First-principles data

Calculations on rhombohedral LaGaO3 (R-3c) with HSE06 yield a calculated band-gap energy of 5.06 eV. Experimentally, LaGaO3 (Pnma) has a band gap of 4.4 eV.
Calculations on Mg2CuO3 (#71) with PBE yield a mean atomic volume of 9.6 Å^3/atom.
Calculations on Mo (#229) with r²SCAN+rVV10 yield a mean atomic volume of 15.6 Å^3/atom. As measured, it has a volume of 15.59 Å³/atom (diffraction).
Calculations on HfNbSe4 (P2/m) (at 4 GPa) with AM05 yield a density of states N(E) averaged over approximately EF ± 0.2 eV of 0.418 states/eV per atom.
With r2SCAN, we obtain for Ni (#225) a mean atomic volume of 10.5 Å^3/atom. As measured, it has a volume of 10.94 Å³/atom (293 K, diffraction).
With PW91, we obtain for ordered In0.75Ga0.25As (#215) (at the lattice parameters of In3GaSb4) a calculated band-gap energy of 0.00 eV. In experiments on unstrained In0.75Ga0.25As (alloy, F-43m), the band gap is 0.57 eV (12 K, band-to-band photoluminescence peak).
Calculations on RbTe2O6 (#227) with SevenNet-0 (machine-learned potential) yield a formation energy per atom of -1.22 eV per atom.
With LAK, we obtain for Cr3NiAs4 (#164) a net magnetic moment μ of 1.27 μB/atom.
Calculations on Hg2Cd2O3Te (#123) with MACE-MPA-0 (machine-learned potential) yield a lowest zone-center optical phonon frequency (negative if imaginary) of -157.4 1/cm.
With Stillinger-Weber (force field), we obtain for ordered CdS0.5Te0.5 (#156) a bulk modulus K of 49 GPa.
With AM05, we obtain for a 2D form of MgCl2 (at the lattice parameters of MgBr2) a lowest zone-center optical phonon frequency (negative if imaginary) of 146.1 1/cm.
With PBE+U, we obtain for AgFeF4 (#65) (uniaxial strain ∥ [100]: -1%) a net magnetic moment μ of 0.00 μB/atom.
Calculations on LiAsI4 (C2/m) with PET-OMAD-S+D3(BJ) (machine-learned potential) yield a mean atomic volume of 29.6 Å^3/atom.
With PBEsol, we obtain for a sheet of SnSSe an average electron effective mass of 0.33 m_e.
With PBE, we obtain for PbCd2S2Se (#156) a mean atomic volume of 30.5 Å^3/atom.
With SevenNet-l3i5 (machine-learned potential), we obtain for Sc2MnFeSi2 (#115) (remark: without LO-TO splitting) a highest phonon wavenumber at q = 0 (without LO–TO splitting) of 357 1/cm.